Calculations on skutterudite cobalt triantimonide with GW (G0W0 from r2SCAN) yield a computed energy gap of 0.63 eV. Measurements on it find a band gap of 0.03 eV (skutterudite, ultraviolet photoemission spectroscopy).
With r2SCAN+rVV10, we obtain for R-3m CuRhO2 (10-14) grown on F-43m CdTe (110) a work of separation (WoS) of 0.99 J/m^2 and a dipole potential step across the interface of 0.39 eV.